scheelite-type LuVO4 (I41/a), Ta on the vanadium site (Ta(V)), 1 out of 4 by WC => computed maximum bandgap in the neighbourhood of the Fermi energy 2.650 eV, computed highest occupied to lowest unoccupied eigenvalue gap 2.650 eV [experimental value: LuVO4 (I41/amd): optical gap = 3.76 eV (at an unstated temperature, by optical absorption, on a single crystal)]
Y2SnN (R-3m) by r2SCAN => heat of formation -1.3 eV atom⁻¹
LaYBi2(11-20) slab (R-3m), d_slab = 9.1 Å by r2SCAN (remark: doubtful: the gap is so narrow that the bands may be crossed or inverted) => computed E_gap 0.0 eV
RuNi2Cu2 (R-3m), (10-11) surface, 8.8 Å film by vdW-DF3-opt1 => computed E_gap 0.0 eV
Ge15C (P1), neutral Ge vacancy (VGe) (site 2 of 15), cell size N_atoms = 32 by r2SCAN (remark: doubtful: the result may have an error that comes from the set-up or the analysis) => average outward relaxation of the first-neighbor shell around the defect 0.478 Å
Zn3Al2Si3N8 (Pm) by PET-MAD-S 1.6 (machine-learned potential) => modulus of rigidity (Hill average) 88.42 GPa, VRH Young's modulus 226.4 GPa, Voigt-Reuss-Hill Poisson ratio ν_VRH 0.280
HfZr3S4Se4 (P3m1), neutral Se vacancy (VSe) (next to 1 Hf and 2 Zr), cell size N_atoms = 36 by r2SCAN+D3(BJ) => average outward relaxation of the first-neighbor shell around the defect 0.351 Å, largest atomic shift in the host crystal 0.356 Å
SnS2 (C2/m), Te on the S site (TeS), 1 out of 24 by PET-OMat-S+D3(BJ) (machine-learned potential) => energy of substitution 0.6 eV
IrPdCuGa (F-43m) by PET-OMat-S (machine-learned potential) => heat of formation -0.3 eV atom⁻¹
Fr2WOCl5 (I4mm), F on the O site (FO), 1 out of 4 by HSE06 => DOS within ~0.4 eV of EF 0.280 states/eV per atom
CdHgMgO3 (Cc) by PBEsol+D3(BJ) => electron effective mass 0.12 m_e
SrCu4Ga4(100) slab (I4/m), d_slab = 8.3 Å by r2SCAN => work function φ 4.2 eV